Simulation summary

When SrSn2P2 (R-3m) is calculated with DFT-r2SCAN, the magnetic moment is 0.00 μB/atom. When monoclinic yttrium magnesium zirconium sulfide Y2MgZrS6 (No. 14) is calculated with r²SCAN+rVV10, the shear modulus of elasticity is 38 GPa and the E is 98 GPa. When rhombohedral hafnium selenite (Hf(SeO3)2) (No. 148) is calculated with DD-RSH-CAM with spin-orbit coupling, the computed electronic band gap is 7.11 eV. We ran r²SCAN, at 300 K with vibrations on Pt2HfO6 (Pmn21) and found that its V(300 K) from r2SCAN with phonon contributions is 11.43 A^3/atom. We ran DFT-HSE06 on monoclinic ThTeSe2 (No. 11) and found that its computed E_g^dir is 1.12 eV and its computed band gap with SOC is 0.97 eV. When hexagonal vanadium osmium beryllium boride VOs3BeB7 (No. 186) is calculated with DFT-r2SCAN, the magnetic moment is 0.00 μB/atom. We ran HSEsol on In2AlAsP3H3 (Cmc21) and found that its computed electronic band gap is 2.19 eV. We ran DFT-r2SCAN on an orthorhombic calcium gallium aluminum oxide Ca2GaAlO5(211) slab (No. 46) and found that its E_surf is 1.50 J/m^2. We ran HSE06+D3 on hexagonal hafnium disulfide (HfS2) (No. 194) and found that its V/N is 21.2 A^3/atom. When V2Os7C (P-6m2) is calculated with DFT-r2SCAN, the density ρ is 18.53 g/cm3, the energy above the convex hull of competing phases is 78 meV/atom, the cohesive energy of the solid is 7.50 eV/atom and the N(E_F) is 0.61 per eV per atom. We ran DFT-HSE06 on cubic boron arsenide and found that its computed E_g^dir is 4.12 eV, its density ρ is 5.24 g/cm3 and its energy above the convex hull of competing phases is 14 meV/atom. As measured, BAs (F-43m) has a smallest direct gap of 4.12 eV (298 K, ellipsometry) and a density of 5.22 g/cm³. We ran DFT-r2SCAN on monoclinic rhodium germanide RhGe2 (No. 12) and found that its V/N is 16.2 A^3/atom. We ran DFT-r2SCAN on tetragonal magnesium iron aluminum nitride MgFe2AlN4 (No. 82) and found that its highest magnetic moment on any atom is 3.23 μ_B, its magnetization is 0.13 T and its abs((N_↑ − N_↓)/(N_↑ + N_↓)) at E_F is 89 %. We ran DFT-r2SCAN on a rhombohedral hafnium tin oxide HfSnO3(0001) slab (No. 148) and found that its ionization potential is 5.35 eV. When monoclinic palladium uranium sulfide PdUS2 (No. 14) is calculated with DFT-r2SCAN, the shear modulus of elasticity is 37 GPa and the E is 96 GPa. We ran r²SCAN+rVV10 on a tetragonal GaCuSi2As4(101) slab (No. 82) and found that its E_surf is 1.03 J/m^2. We ran DFT-r2SCAN on a hexagonal barium aluminum germanide BaAlGe(10-12) slab (No. 187) and found that its E_surf is 0.80 J/m^2. When hexagonal zirconium gallium carbide Zr2GaC (No. 194) is calculated with DFT-r2SCAN, the shear modulus of elasticity is 94 GPa and the E is 230 GPa. When orthorhombic silver telluride AgTe (No. 61) is calculated with r²SCAN+rVV10, the V/N is 27.0 A^3/atom. Measurements on AgTe (Pnma) find a volume of 25.74 Å³/atom (diffraction). We ran r²SCANh on monoclinic ordered ZnI0.5Br2.5 (No. 5) and found that its magnetic moment is 0.00 μB/atom. We ran r²SCAN+rVV10 on Sb2S5 (P21212) and found that its heat of formation is -0.16 eV/atom. We ran DFT-HSE06 on rhombohedral ordered Sn0.5Ge0.5S (No. 160) and found that its computed E_g^dir is 2.25 eV. We ran r²SCAN with the gap of HSE06, with independent particles on cubic MgTiIr2 intermetallic (No. 225) and found that its 365 nm k value of the film is 3.15 and its optical constant n of the film at a wavelength of 365 nm is 3.38. When monoclinic iron chromium tungsten nitride FeCrW2N4 (No. 11) is calculated with DFT-r2SCAN, the V/N is 9.7 A^3/atom.